Computed values

PET-OMat-S (machine-learned potential) run on hexagonal erbium phosphide (P63/mmc) finished: cell volume per atom = 23.0 Å³ per atom
PET-OMat-S (machine-learned potential) run on Cs2MoI3Br3 (P-3m1), -1% biaxial strain in the (0001) plane finished: cell volume per atom = 41.8 Å³ per atom
OFR2 run on cubic MnFe11Ir4 (Pm-3m), +0.8% biaxial strain in the (001) plane finished: cell volume per atom = 12.4 Å³ per atom
MACE-MPA-0+D3(BJ) (machine-learned potential) run on monoclinic Cu2GaAlTe2Se2 (C2) finished: cell volume per atom = 24.2 Å³ per atom
DFT (r2SCAN) run on monoclinic NiPt2PdSi4 (Pm) finished: cell volume per atom = 14.3 Å³ per atom
DFT (r2SCAN) run on trigonal Ga3Al3P4Sb2 (P3m1) finished: cell volume per atom = 23.2 Å³ per atom
WC run on SrTaNO2 (P4mm) finished: cell volume per atom = 13.3 Å³ per atom
DFT (r2SCAN) run on orthorhombic In2B2As3Sb (Fmm2), at 2 GPa finished: cell volume per atom = 21.1 Å³ per atom
DFT (r2SCAN) run on hexagonal YRu3AlSn (P-6m2) finished: cell volume per atom = 18.2 Å³ per atom
PET-OMat-S (machine-learned potential) run on orthorhombic TiWNi2Al4 (Pmm2) finished: cell volume per atom = 14.1 Å³ per atom
MACE-MPA-0 (machine-learned potential) run on tetragonal W3MoCu2Co10 (P4/mmm), at 5 GPa finished: cell volume per atom = 11.6 Å³ per atom
HSE06+D3(BJ) run on monoclinic C16H6F4N2O2 (P21/c), at 6 GPa (remark: doubtful: the cell isn't fully relaxed) finished: cell volume per atom = 8.4 Å³ per atom; vs lab value: C16H6F4N2O2 (P21/c) at ambient pressure: volume 10.29 Å³/atom (100 K, diffraction)